{"compound": "MoAl₁₂", "space_group": "Im3̄, cubic", "method": "r2SCAN", "near-Fermi-level density of states (DOS, window half-width ≈ 0.4 eV) [states/eV per atom]": 0.297}
{"compound": "LaFeO₃ (lanthanum ferrite)", "space_group": "Pm3̄m, cubic", "method": "PBEsol", "near-Fermi-level density of states (DOS, window half-width ≈ 0.4 eV) [states/eV per atom]": 0.491, "electron spin polarization in an energy window around EF [%]": -62.05, "maximum atom-resolved spin moment [μ_B]": 2.424, "lab value": "LaFeO3 (orthorhombic perovskite, Pnma): ordered moment = 4.6 μB (for Fe)"}
{"compound": "TiS₂ (titanium disulfide)", "system": "aluminum atom occupying a titanium lattice site in a sheet, 8.33% Al", "method": "GFN1-xTB (tight binding)", "near-Fermi-level density of states (DOS, window half-width ≈ 0.4 eV) [states/eV per atom]": 0.473}
{"compound": "HfPt₂Se₆", "space_group": "P3̄m1, trigonal", "system": "neutral oxygen in an interstitial position, 36-atom cell", "method": "r2SCAN+rVV10", "near-Fermi-level density of states (DOS, window half-width ≈ 0.4 eV) [states/eV per atom]": 0.122}
{"compound": "TiWN", "space_group": "P3m1", "method": "PW91", "near-Fermi-level density of states (DOS, window half-width ≈ 0.4 eV) [states/eV per atom]": 0.422}
{"compound": "Ge₂PbC₃", "space_group": "P3m1, trigonal", "system": "neutral lead on the germanium site (site 2 of 2), 24-atom cell", "method": "PBEsol", "near-Fermi-level density of states (DOS, window half-width ≈ 0.4 eV) [states/eV per atom]": 0.155}
{"compound": "WMo₃C₄", "space_group": "P6̄m2, hexagonal", "method": "PBEsol", "near-Fermi-level density of states (DOS, window half-width ≈ 0.4 eV) [states/eV per atom]": 0.205}
{"compound": "SnSi₄Ge₄C", "space_group": "Cm, monoclinic", "method": "optB88-vdW", "near-Fermi-level density of states (DOS, window half-width ≈ 0.4 eV) [states/eV per atom]": 0.090, "E_mix (ref. SnSi₄Ge₅ and SnSi₄C₅, both Cm) [meV/atom]": 170.0}
{"compound": "ZrTaC₂", "space_group": "P4/mmm, tetragonal", "method": "PBEsol", "near-Fermi-level density of states (DOS, window half-width ≈ 0.4 eV) [states/eV per atom]": 0.259}
{"compound": "IrAl₃", "space_group": "Pm3̄m, cubic", "system": "nickel atom occupying an iridium lattice site, 1 in 8", "method": "PBEsol", "near-Fermi-level density of states (DOS, window half-width ≈ 0.4 eV) [states/eV per atom]": 0.296}
{"compound": "TiW", "space_group": "Cmmm, orthorhombic", "system": "scandium atom occupying a titanium lattice site, 1 in 16", "method": "PBEsol", "near-Fermi-level density of states (DOS, window half-width ≈ 0.4 eV) [states/eV per atom]": 1.234}
{"compound": "Nb2CuAl", "space_group": "Pmmm", "system": "neutral Nb-on-Al antisite, 32-atom cell", "method": "AM05", "near-Fermi-level density of states (DOS, window half-width ≈ 0.4 eV) [states/eV per atom]": 0.653}